First-principles data

TiVCrN$_{3}$ (P3m1) by MACE-MPA-0 (machine-learned potential) → mean atomic volume 8.8 Å³ per atom
Ba$_{2}$Sr$_{4}$N$_{3}$H$_{3}$ (C2/m), +1.5% biaxial strain in the (010) plane by MS-PBEl → calculated energy gap 2.13 eV
Nb$_{2}$RuAg$_{3}$ (P6$_{3}$/mmc) by HSE → mean atomic volume 17.1 Å³ per atom
calcite-type InBO$_{3}$ (R-3c) by MACE-MPA-0 (machine-learned potential) → mean atomic volume 10.9 Å³ per atom; vs measured: volume 10.36 Å³/atom (296 K, diffraction)
Zr$_{3}$Pt$_{4}$Sb$_{4}$ (I-42m) by HSE → average electron effective mass 0.36 m₀
Cu$_{2}$MnHfS$_{4}$ (I-42m), -1% biaxial strain in the (010) plane by HSE → average electron effective mass 0.91 m₀
KAgCdS2 (P2/c) by DFT-LDA (remark: doubtful: it includes the strain energy of another functional's geometry) → E$_{f}$ -0.68 eV/atom
La$_{2}$MoO$_{6}$ (I-42m) by HSE → calculated lowest direct band-gap energy E$_{dir}$ 5.088 eV, median photon energy hν for optical transitions 9.420 eV; vs measured: band gap 3.65 eV (powder, absorption edge from reflection spectrum)
PtSnSe$_{3}$ (C2/m) by r2SCAN+rVV10 → ρ$_{calc}$ 6.816 g cm⁻³, mean NN distance 2.487 Å, cell length a 15.60 Å, b-axis lattice constant 3.748 Å, c 9.695 Å, conventional unit-cell parameter β 108.7 °
MgIn$_{2}$SiO$_{6}$ (R-3) by optB88-vdW → average electron effective mass 0.30 m₀
Ca$_{2}$RuNbO$_{6}$ (C2/m) by MACE-MPA-0 (machine-learned potential) (remark: without LO-TO splitting) → maximum zone-center phonon frequency (no LO-TO splitting) 706 cm^-1
C2I4O2Pt2 (C2/c), at 4 GPa by rVV10 → directional harmonic mean hole mass ⟨1/m$_{h}$*⟩⁻¹ 1.458 m₀